First-principles data

Formula; Space group; Case; Method; Remark; Result; measured
ordered Sc₀.₅Al₁.₅BN₃; P3m1, no. 156; -; LAK; -; calculated band gap 2.89 eV; -
Sc₂YN₃; P3̄m1, no. 164; -; PET-MAD-S 1.6 (machine-learned potential); -; "shear modulus (Hill average) 144.2 GPa; Young's modulus (Hill average) 338.0 GPa; elastic constant C11 356.5 GPa; elastic constant C12 79.04 GPa; elastic constant C13 72.69 GPa; elastic constant C33 382.0 GPa"; -
YScAlN₃; Imm2, no. 44; (010) biaxial strain, ε = -2%; WC; -; calculated band gap 0.43 eV; -
ZrO2; C2/m; -; PBE; -; bulk modulus 159 GPa; ZrO2 (phase not stated): bulk modulus 212 GPa
Mg5ZnO6; C2/m; -; GLLB-SC; -; hole mass (harmonic mean over directions) 1.781 m_e; -
Hg2AsI; P3m1; -; PBE+D3(BJ); -; energy of formation -0.08 eV per atom; -
wurtzite GaN; P6₃mc, no. 186; -; PBE; -; "density 5.912 g/cm³; mean distance to the nearest neighbour 1.967 Å; lattice constant a 3.218 Å; lattice constant c 5.243 Å; mean distance from the Ga site to its 4 nearest neighbours 1.969 Å"; density 6.1 g/cm³ (wurtzite, 300 K), a = 3.19, c = 5.189 Å (wurtzite, 298 K)
Be₁₂Mn; I4/mmm, no. 139; -; WC; -; net moment 0.10 μB per atom; -
NbVN₂; Cm, no. 8; -; MACE-MPA-0 (machine-learned potential); -; volume 10.0 Å³ per atom; -
GaAl2N2As; Imm2; -; PET-OMat-S (machine-learned potential); -; energy of formation -0.70 eV per atom; -
MnFe3Pd2Pt2; P4mm; -; PBE; -; "lattice constant a 2.756 Å; lattice constant c 14.92 Å; density 12.09 g/cm³; mean distance to the nearest neighbour 2.689 Å; shortest distance from Pd to its first shell of neighbours 2.677 Å; longest distance from Pd to its first shell of neighbours 2.756 Å"; -
ordered WTe₁.₅S₀.₅; -; ultrathin sheet; LDA; doubtful; ionization potential 4.70 eV; -
Cr₂MoN₃; P6̄2m, no. 189; P6̄2m ordering, 42% unlike pairs; r²SCAN; doubtful; net moment 0.43 μB per atom; -
CuBr; -; ultrathin sheet; PBEsol; -; calculated smallest direct gap 1.675 eV; -
cubic SrHfO₃; Pm3̄m, no. 221; -; SevenNet-0+D3(BJ) (machine-learned potential); -; volume 14.0 Å³ per atom; -
Ruddlesden-Popper Eu₂TiO₄; -; -; LDA; doubtful; "density of states within about 0.2 eV of the Fermi level 0.689 states/eV per atom; spin polarisation near the Fermi level 76.90 %"; -
PbMgSe2; R-3m; at 1 GPa; PBEsol; -; volume 23.9 Å³ per atom; -
PdNi; Pm3̄m, no. 221; -; MACE-MPA-0 (machine-learned potential); -; energy of formation 0.08 eV per atom; -
Cs2CuF6; Fm-3m; -; PET-OMat-S (machine-learned potential); -; volume 20.9 Å³ per atom; volume 19.41 Å³/atom (diffraction)
NaCrV₂O₆; Cmm2, no. 35; -; PBE+U; -; "lattice constant a 7.314 Å; lattice constant b 7.694 Å; lattice constant c 4.825 Å"; -
ReMoO₆; P4/nmm, no. 129; -; PBE; doubtful: it includes the strain energy of another functional's geometry; energy of formation -1.83 eV per atom; -
cubic PbTiO₃; Pm3̄m, no. 221; 10 GPa; HSE06; -; calculated smallest direct gap 2.623 eV; -
CrB-type MnB; -; -; PBE; -; calculated band gap 0.00 eV; MnB (Pnma): band gap 0 eV (a metal, no gap)
CoCu2Al; R3m; -; PBEsol; -; "lattice constant a 2.606 Å; lattice constant c 24.09 Å; density 7.487 g/cm³; mean distance to the nearest neighbour 2.474 Å"; -